{"formula": "half-Heusler ZrPdSn", "xc": "MACE-MPA-0+D3(BJ) (machine-learned potential)", "mean atomic volume [Å^3/atom]": 21.0, "experimental value": "volume 21.05 Å³/atom (diffraction)"}